Q: What does MACE-MPA-0 (machine-learned potential) give for Ba₅In (space group P4/mmm, no. 123)?
A: The volume is 54.8 Å³/atom.

Task: estimate the DFT (r2SCAN) result for In2Al2P3Sb (space group R3m) (+2% biaxial strain in the (11-20) plane).
Answer: volume 25.9 Å³/atom

Q: What does DFT-PBEsol give for Co₃IrSb₄TeSe₃ (space group R3, no. 146)?
A: The volume is 18.5 Å³/atom.

Task: estimate the rev-vdW-DF2 result for BaPdGeSi₂ (space group I4mm, no. 107).
Answer: volume 21.1 Å³/atom

Q: What does B3LYP+SOC give for ZnGa₂SiP₄ (space group I4̄2m, no. 121)?
A: The volume is 20.5 Å³/atom.

Q: What does DFT-PBEsol give for Tl₂ZnF₄ (space group I4/mmm, no. 139)?
A: The volume is 16.5 Å³/atom.

Q: What does PET-MAD-S 1.6 (machine-learned potential) give for In₂GaAsSb₂ (space group P4̄m2, no. 115) (pressurized to 2 GPa)?
A: The volume is 29.6 Å³/atom.

Task: estimate the hybrid DFT (HSE06) result for NbPd2 (space group Immm) (at 4 GPa).
Answer: volume 15.2 Å³/atom

Q: What does optB88-vdW give for PdAg (space group P-6m2)?
A: The volume is 16.5 Å³/atom.

Task: estimate the hybrid DFT (HSE06) result for Mg₄VPAs₆ (space group Cm, no. 8).
Answer: volume 24.6 Å³/atom

Q: What does r²SCAN+SOC give for TiNb₄AlC₂ (space group P6̄m2, no. 187)?
A: The volume is 14.9 Å³/atom.

Q: What does PBEsol+SOC give for Mg₅SeTe₄ (space group I4̄m2, no. 119) (-3% equibiaxial strain in (001))?
A: The volume is 31.2 Å³/atom.

Task: estimate the DFT-PBEsol result for InCl (space group Cmcm) (-0.75% biaxial strain in the (001) plane).
Answer: volume 27.4 Å³/atom
As measured, unstrained InCl (P213) has a volume of 29.56 Å³/atom (diffraction).

Q: What does hybrid DFT (HSE06) give for CaCo₂Si₂ (space group I4/mmm, no. 139) (uniaxially strained by +2% along [110])?
A: The volume is 14.8 Å³/atom.

Q: What does hybrid DFT (HSE06) give for Hf2TiC3 (space group I4/mmm)?
A: The volume is 11.7 Å³/atom.

Q: What does r²SCAN+D3(BJ) give for ZrMoS₄ (space group Pmmn, no. 59) (uniaxially strained by +3.6% along [100])?
A: The volume is 20.2 Å³/atom.